Calculated properties

formula  space group  case  method  remark  result  experimental value
rhombohedral AlNi  R-3m  +1.6% biaxial strain in the (0001) plane  r2SCAN  -  volume 12 A^3/atom  unstrained AlNi (Pm-3m): volume = 11.96 Å³/atom (diffraction)
Mn2Fe2PtNi5  P4mm  +1% uniaxial strain along [001], other dimensions held  PBE  -  magnetic moment per atom 1.6 μB/atom  -
Cd4SeTe3  P1  Cm order with 42% unlike pairs  PBEsol  -  unit-cell edge length a 4.519 angstrom; b-axis lattice constant 7.818 angstrom; length of lattice vector c 8.666 angstrom; ρ_calc 5.790 g cm⁻³; ⟨dNN⟩ 2.728 angstrom  -
monoclinic Al4Ga4N7P  Cm  -1.2% biaxial strain in the (010) plane  PBEsol  -  strain energy per atom 3.701 meV atom⁻¹; direction-averaged in-plane stress σip (positive for tension) -4.091 GPa  -
tetragonal ordered W0.5Mo0.5Ge0.25Si1.75  P4mm  +2.4% biaxial strain in the (001) plane, other dimensions held  PBEsol  -  electronic DOS in a window of about ±0.4 eV centered on the Fermi energy 0.131 states/eV per atom  -
rocksalt TiO  -  -  MACE-MPA-0 (machine-learned potential)  -  volume 10 A^3/atom  volume = 9.89 Å³/atom (diffraction)
rhombohedral Cs6OI4  R-3c  -  HSE06@PBE  -  calculated band gap 3.2 eV  -
ScSbSTe2  -  sheet  SevenNet-l3i5+D3(BJ) (machine-learned potential)  -  softest optical mode frequency at q = 0 (negative if unstable) 46.05 cm⁻¹  -
YLaGeI2  -  sheet, -1.5% biaxial strain in its plane  HSE06@PBE  -  calculated band gap 0.6 eV  -
trigonal BaSb2O6  P-31m  +2.4% biaxial strain in the (0001) plane, other dimensions held  PW91  -  strain energy per atom 15.35 meV atom⁻¹; direction-averaged in-plane stress σip (positive for tension) 5.814 GPa  -
cubic SrTiO3  Pm-3m  -  PBEsol  -  ν_VRH 0.238; speed of sound (longitudinal, polycrystalline) 8.141 km/s; aggregate shear-wave velocity VS 4.772 km/s; Debye temperature derived from elastic moduli 691.4 K  Poisson's ratio = 0.237, longitudinal speed of sound = 8.03 km/s (perovskite, isotropic aggregate), transverse speed of sound = 4.77 km/s (perovskite, isotropic aggregate value), Debye temperature = 515 K (from heat capacity below 9 K, on a single crystal)
MnP-type CrP  Pnma  +1.5% biaxial strain in the (001) plane, other dimensions held  PBE  -  electronic DOS in a window of about ±0.2 eV centered on the Fermi energy 0.844 states/eV per atom  -
tetragonal TaVO4  P-4m2  -  PBE  doubtful: the gap is so narrow that the bands may be inverted  electron effective mass m* 1.25 m_0  -
Sn2HfGeP4  Cm  -  PBEsol  -  volume 25 A^3/atom  -
rhombohedral SnZnO3  R3c  -3.6% biaxial strain in the (0001) plane, other dimensions held  PBE  -  hole effective mass (harmonic mean over directions) 1.763 m_0; strain energy per atom 44.78 meV atom⁻¹; direction-averaged in-plane stress σip (positive for tension) -17.90 GPa  -
monoclinic ordered In0.4Ga0.4Al0.2P  Cm  -2% biaxial strain in the (010) plane  PBEsol  -  electron effective mass m* 0.36 m_0  -
LaLuAl2O6  I-42m  -  PBE  -  hole effective mass (harmonic mean over directions) 1.035 m_0  -
HfZrS4  -  sheet  HSE06@PBE  -  electron affinity (EA) 4.8 eV  -
orthorhombic Ta3N5  -  -2% biaxial strain in the (001) plane  HSE06@PBE  -  calculated Eg (direct) 2.673 eV  -
trigonal ordered W0.5Mo0.5S1.75Se0.25  P3m1  -  PBE+D3(BJ)  -  calculated band gap 0.6 eV  -
Au4Ga4SSe7  P3m1  at 2 GPa  PBE+D3(BJ)  -  ρ_calc 7.318 g cm⁻³; ⟨dNN⟩ 2.451 angstrom; mean bond length between the Au site and its 4 nearest neighbours 2.479 angstrom  -
high-pressure rhombohedral KO3Cl  -  -  PBEsol  -  calculated band gap 5.0 eV  KO3Cl (P21/m): band gap = 8.0 eV (reflection and photoemission yield spectra)
tetragonal ordered Hf0.5Zr0.5O2  P-4m2  +1.6% biaxial strain in the (110) plane, other dimensions held  PBEsol  without LO-TO splitting  highest Γ-point phonon frequency 638 cm⁻¹  -
HfTiS4  P-3m1  -  HSE06  -  calculated Eg (direct) 1.069 eV  -
monoclinic Ni2CoCrB4  Pm  -1.5% biaxial strain in the (001) plane  PBEsol  -  volume 8 A^3/atom  -
Fe7Co5Ni2  P2/m  -  r2SCAN  -  electronic DOS in a window of about ±0.4 eV centered on the Fermi energy 0.667 states/eV per atom; electron spin polarization in an energy window around EF -61.18 %; largest on-site spin moment 3.003 μ_B  -
ZnPb3O4  P4mm  +1% uniaxial strain along [100], other dimensions held  HSE06@PBE  -  calculated band gap 2.4 eV  -
Ba2TiSnO6  Fm-3m  -  PBE0  -  calculated band gap 5.3 eV  -
trigonal ordered In0.5Ga0.5N  P3m1  P3m1 order with 38% unlike pairs  LDA  -  volume 13 A^3/atom  -
rhombohedral Nb2CN  R-3m  -  r2SCAN  -  unit-cell edge length a 3.150 angstrom; length of lattice vector c 15.46 angstrom; ρ_calc 7.942 g cm⁻³; ⟨dNN⟩ 2.201 angstrom  -
orthorhombic NiCoIrNb  Pmmm  -  PBEsol  without LO-TO splitting  highest Γ-point phonon frequency 255 cm⁻¹  -
monoclinic RhIr3Mn4Si4  Pm  -2.4% uniaxial strain along [010]  LAK  -  electronic DOS in a window of about ±0.4 eV centered on the Fermi energy 0.283 states/eV per atom; electron spin polarization in an energy window around EF -6.31 %; largest on-site spin moment 3.826 μ_B  -